First-principles data

[DFT-r2SCAN] FeCoNi (P3m1), +3% uniaxial strain along [0001], other dimensions held: net magnetic moment μ = 1.76 μB per atom; vs experiment: unstrained Fe0.333Co0.333Ni0.333 (alloy, Fm-3m): saturation moment per atom 1.702 μB (5 K, SQUID magnetometry)
[DFT-PBEsol] Ge5Si3C2 (R3m), -1.5% (0001) biaxial strain: unit-cell edge length a = 3.569 angstrom, c = 45.93 angstrom, mass density = 4.635 g/cm3, ⟨dNN⟩ = 2.146 angstrom, minimum first-shell distance around Si = 2.121 angstrom, first-shell Si bond distance (max.) = 2.401 angstrom
[DFT-PBE] CdMn2ZnTe4 (Cm), +2% biaxial strain parallel to (001), zero out-of-plane strain: maximum local spin moment = 4.825 Bohr magnetons
[DFT-PBE] InGa2N3 (P6_3mc), -1.5% biaxial strain parallel to (0001), zero out-of-plane strain: theoretical bandgap = 0.50 eV
[DFT-PBE] TiVC2 (P4/mmm): volume = 9.5 A^3/atom
[MS2] CoAlO3 (R-3), at p = 6 GPa: theoretical minimum vertical band gap = 2.789 eV
[DFT-PBEsol] ZnGaPS (R3m), -1% (0001) biaxial strain: strain along the (0001) plane normal = 0.541 %
[DFT-PBEsol] Cd2InGa3O8 (R-3m): εs = 11.8
[r²SCAN+SOC] Sn5Bi3 (R3m): near-Fermi-level density of states (DOS, window half-width ≈ 0.2 eV) = 0.462 states/eV per atom
[DFT-PBEsol] Al2SeS, 2D sheet (remark: doubtful): ionization potential = 6.09 eV
[DFT-r2SCAN] HfCoIrSi2 (Cmme): volume = 14.3 A^3/atom
[PBE+D3] Ga4Te3Se (P3m1), +3% [0001] uniaxial strain: E(ε) − E(0) = 1.916 meV per atom, axial stress under uniaxial loading (tensile positive) = 0.706 GPa
[DFT-PBE] Cr3CoS4Br4, sheet, +2.4% uniaxial strain along a shortest lattice vector: WF = 5.80 eV
[PET-OMAD-S (machine-learned potential)] CdZn3Se2Te2 (Pm): G_VRH = 21.42 GPa, Young's modulus (Voigt–Reuss–Hill average) = 56.44 GPa
[DFT-PBE] MgSiN2 (magnesium silicon nitride) (P3m1): mass density = 3.008 g/cm3, ⟨dNN⟩ = 1.793 angstrom, unit-cell edge length a = 3.108 angstrom, c = 5.304 angstrom, ⟨dNN⟩ (Mg site, 4-fold coordination) = 2.019 angstrom; vs experiment: MgSiN2 (Pna21): density 3.12 g/cm³ (X-ray density, X-ray powder diffraction)
[DFT-PBE] α-cristobalite silica (P4_12_12), -0.5% [001] uniaxial strain: unit-cell edge length a = 5.091 angstrom, c = 7.075 angstrom, mass density = 2.176 g/cm3, ⟨dNN⟩ = 1.625 angstrom, minimum first-shell distance around O = 1.625 angstrom, first-shell O bond distance (max.) = 1.625 angstrom; vs experiment: unstrained SiO2 (cristobalite, P41212): density 2.26 g/cm³ (X-ray density, phase in fly ash sintered at 1200 C, X-ray diffraction); unstrained SiO2 (α-cristobalite, P41212): a = 4.97, c = 6.93 Å (298 K)